| Compound | Symmetry | Case | Method | Remark | Result | measured |
|---|---|---|---|---|---|---|
| ScCo2Sn | No. 123 | ordering with P4/mmm symmetry, 67% of pairs unlike | DFT (PBEsol) | - | density of electronic states g(E) within roughly 0.4 eV on either side of the Fermi level 0.608 states/eV per atom; spin polarization P close to the Fermi level 10.67 %; maximum local spin moment 0.504 μ_B; magnetocrystalline anisotropy energy (positive for an easy axis) 0.003 meV atom⁻¹; MAE per unit volume (positive for easy-axis anisotropy) 0.035 MJ/m³; orbital moment of the most magnetic element 0.025 μ_B | ScCo2Sn (Fm-3m): ordered moment = 0.55 μB (for Co, magnetization at 5 K) |
| C6H4F4Br2P2 | No. 2 | - | r2SCAN+D3(BJ) | - | formation energy from the elements -0.46 eV atom⁻¹ | - |
| Y2AsSb | P3m1 | at 1.5 GPa | r2SCAN meta-GGA | - | density of electronic states g(E) within roughly 0.2 eV on either side of the Fermi level 0.139 states/eV per atom | - |
| HfTiO4 | No. 65 | - | BEEF-vdW | - | formation energy from the elements -3.29 eV atom⁻¹ | HfTiO4 (orthorhombic alpha-PbO2 type, disordered, Pbcn): formation enthalpy = -2034 kJ/mol (powder, 298 K, oxide-melt solution calorimetry with tabulated oxide enthalpies) |
| Nd2MnIr4As3 | No. 115 | - | PBEsol+SOC | - | density of electronic states g(E) within roughly 0.2 eV on either side of the Fermi level 1.587 states/eV per atom; maximum local spin moment 2.946 μ_B; largest orbital moment magnitude on any atom 2.074 μ_B | - |
| La6O6SeS2 | No. 162 | using the Yb6O6SeS2 cell parameters | MACE-MPA-0 (machine-learned potential) | doubtful: it relaxed to a cell whose proportions differ from the given one's by over 8% | G_Hill 49.28 GPa; Hill-averaged Young's modulus 132.9 GPa; c11 225.8 GPa; c12 151.5 GPa; c13 91.28 GPa; c33 207.6 GPa | - |
| C6H10Se6 | No. 5 | under 6 GPa | r2SCAN+D4 | - | conduction-band effective mass 1.13 m₀ | - |
| Ni3Au2Zn3 | No. 115 | under uniaxial strain of -0.75% in the [001] direction | LDA+SOC | - | density of electronic states g(E) within roughly 0.2 eV on either side of the Fermi level 0.417 states/eV per atom | - |